Calculated properties

* Br4CaCd [P2/m], uniaxial strain ε = -1.5% along [001]: PET-OMAD-S+D3(BJ) (machine-learned potential) volume 27.9 Å³ per atom
* AuCuSn2 [Pmma]: GGA-PBEsol calculated bandgap energy 0.00 eV
* 8H-zinc sulphide: LDA volume 18.4 Å³ per atom [experiment: volume = 19.71 Å³/atom (8-layer polytype, diffraction)]
* Ge2HfO8Si [Pm], (001) biaxial strain, ε = +0.8%: GGA-PBEsol unit cell dimension a 4.501 Å, lattice parameter b 2.942 Å, cell parameter along the c axis 8.919 Å, density 6.747 g cm⁻³, average nearest-neighbor distance 1.875 Å, distance from hafnium to the closest atom in its first coordination shell 2.014 Å
* CdHg3Te4 [P-43m]: GGA-PBEsol Hill-averaged shear modulus GH 14.11 GPa, VRH-averaged elastic modulus E 38.06 GPa, c11 52.59 GPa, c12 36.43 GPa, c44 20.50 GPa, νH 0.348
* Li2VMo2O8 [P1]: PBE+U volume 10.7 Å³ per atom
* O8Si3Zr [P-4m2], at a pressure of 6 GPa: rigid-ion Morse (force field) volume 19.4 Å³ per atom
* orthorhombic GeS [Pnma]: r²SCAN+rVV10 volume 21.2 Å³ per atom [experiment: volume = 20.48 Å³/atom (diffraction)]
* indium(III) sulfide [R-3m], (0001) biaxial strain, ε = -0.75%: PBE+D3(BJ) volume 21.9 Å³ per atom [experiment: unstrained In2S3 (R-3c): volume = 21.83 Å³/atom (diffraction)]
* Sn2Ge3Pb7 [P3m1]: GGA-PBEsol ΔHf 0.27 eV/atom
* ordered In0.5Ga0.5As [Cm], uniaxial strain ε = -2.4% along [100]: MACE-MPA-0 (machine-learned potential) strain energy 3.137 meV atom⁻¹, uniaxial tensile stress (negative in compression) -1.538 GPa
* disilicon dinitride oxide [Cmc2_1], uniaxial strain ε = -2% along [100]: SCAN (remark: doubtful) directionally averaged hole effective mass (harmonic mean) 2.829 m0